rhombohedral HgRhF₆ (R3̄) / r2SCAN / ΔH_f -1.68 eV/atom
orthorhombic BTO, shear strain of +1.5% between the [001] and [010] directions / r2SCAN / theoretical band gap 2.58 eV [experimental value: BaTiO3 (P4mm): band gap 3.2 eV (undoped)]
ZrTa2Nb2 (C2/m) / HSE06 / V/N 18.9 Å3/atom
cubic NbWCr₂ (Fm3̄m) / LDA / V/N 13.5 Å3/atom
K2ZrF6 (P-31m) / r2SCAN / mass density 2.881 g/cm3 / mean NN distance 2.158 Å / lattice parameter along the a axis 6.157 Å / cell length c 4.976 Å / avg. NN distance at the K site (6 neighbors) 2.638 Å [experimental value: K2ZrF6 (monoclinic, C2/c): density 3.48 g/cm³ (293 K)]
orthorhombic Hf₃CO₂ (Immm), biaxial ε_∥ = +1%, (001) plane / SCAN / electronic DOS in a window of about ±0.2 eV centered on the Fermi energy 0.296 states/eV per atom
tetragonal MgLuNO (P4/mmm) / HSE06 / theoretical band gap 2.13 eV
monoclinic C₂H₂O₄ (oxalic acid) (P2₁/c), pressurized to 1 GPa / r2SCAN+D3(BJ) / lattice parameter along the a axis 5.245 Å / b-axis length 5.706 Å / cell length c 5.236 Å / mass density 2.144 g/cm3 / mean NN distance 1.118 Å / shortest O–neighbor distance in the first coordination shell 1.013 Å [experimental value: C2H2O4 (P21/c): a = 5.327, b = 6.013, c = 5.446 Å (single crystal, 298 K, single-crystal X-ray diffraction, on the paper's own axes)]
tetragonal InSn₇ (I4̄2m) / PET-OMAD-S (machine-learned potential) / lowest zone-center optical phonon frequency (negative if imaginary) 30.69 cm⁻¹
monoclinic BaNa₂SnS₂Se₂ (C2) / r2SCAN / electron effective mass 0.36 m_0
hexagonal ZnAu₂Al (P6₃/mmc) / PBEsol / ΔH_f -0.26 eV/atom
rhombohedral Hg₄Zn₃Se₂Te₅ (R3m), (112̄0)-plane biaxial strain: +2.4%, cell clamped out of plane / r2SCAN / lowest zone-center optical phonon frequency (negative if imaginary) 15.85 cm⁻¹